When Pb2Sn4TeSSe4 (space group Cmmm) is calculated with MACE-MPA-0 (machine-learned potential), the highest Γ-point phonon frequency of the simulation cell is 143.7 cm⁻¹.
We ran DFT-r2SCAN on the neutral point defect Vac_Mg (12-fold site) in Ba2Mg17 (space group R-3m) (38-atom cell) and found that its avg. 1NN radial relaxation around the defect (+ outward, − inward) is -0.002 Å and its maximum host-atom displacement Δr_max is 0.091 Å.
When Sc6GeTe5 (space group C2/m) is calculated with DFT (LDA), the average DOS within approximately ±0.4 eV of the Fermi level is 0.586 states/eV per atom.
When Ra2AuO3 (001) (space group Immm) (6.7 Å film) is calculated with DFT-PBEsol, the work function φ is 1.5 eV.
We ran DFT-HSE06 on RbICl6 (space group R-3m) and found that its photon energy at which the absorption coefficient reaches 10 μm⁻¹ is 2.988 eV, its optical reflectivity at a wavelength of 589 nm is 14.46 %, its refractive index n (λ = 589 nm) is 2.227, its extinction coefficient at 589 nm is 0.000, its refractive index n (λ = 193 nm) is 1.183 and its extinction coefficient at 193 nm is 1.627.
When S substituting for Te in LaAgSeTe (space group P21/c) (1 in 8) is calculated with r²SCAN0, the calculated largest E_g near the Fermi energy is 2.257 eV and the calculated energy of the lowest unoccupied state relative to the highest occupied state is 2.257 eV.
When Si substituting for Ga (5-fold site) in La2Cu4Ga3Sn (space group C222) (1 in 9) is calculated with DFT-PBEsol, the cell parameter a is 6.011 Å, the b-axis length is 6.018 Å, the lattice parameter c is 10.19 Å, the average distance from the dopant site to its 5 nearest neighbors is 2.363 Å and the volumetric strain based on volume per atom is -0.635 %.
We ran DFT-PBEsol on the neutral point defect Ga_In (site 2 of 3) in In3GaAs4 (space group P3m1) (32-atom cell, from the pure elements) and found that its formation energy E_f is -0.2 eV.
We ran HSE06+D3(BJ) on TiSn3SAsSe6 (space group Cm) (far pair) and found that its average DOS within approximately ±0.4 eV of the Fermi level is 0.201 states/eV per atom.
We ran DFT-r2SCAN on CaLaCuTe3 (010) (space group P21/m) (4.3 Å film) and found that its surface formation energy is 0.4 J/m².
We ran MS-PBEl on the neutral point defect Vac_Pd (site 2 of 4) in Y2TiPd9 (space group P4/mmm) (24-atom cell) and found that its average DOS within approximately ±0.4 eV of the Fermi level is 0.495 states/eV per atom.
When TaNbAgF12 (space group P1) is calculated with r²SCAN+D3(BJ), the E_f is -3.0 eV atom⁻¹.
We ran HLE17 on BeZnSe2 (010) (space group Pmn21) (7.6 Å film) and found that its CBM depth below vacuum is 3.7 eV.
We ran DFT-PBEsol on Ca4IrO6 (space group R-3c) and found that its max. atomic spin moment m_s is 0.430 μ_B. Measurements on Ca4IrO6 (R-3c) find an ordered moment of 0.42 μB (for Ir, 4 K, neutron powder diffraction).
When ZrV2Te6 (space group C2/m) is calculated with r²SCAN+D3(BJ), the average DOS within approximately ±0.2 eV of the Fermi level is 0.533 states/eV per atom, the near-E_F spin polarization is 48.93 % and the max. atomic spin moment m_s is 1.818 μ_B.
We ran PBEsol+DMFT on CoAl3 (0001) (space group P63/mmc) (7.5 Å film) and found that its largest long-lived d-shell local moment in the paramagnetic state is 0.117 μ_B, its largest unscreened (instantaneous) d-shell local moment is 1.339 μ_B and its quasiparticle mass enhancement factor m*/m_b is 1.182.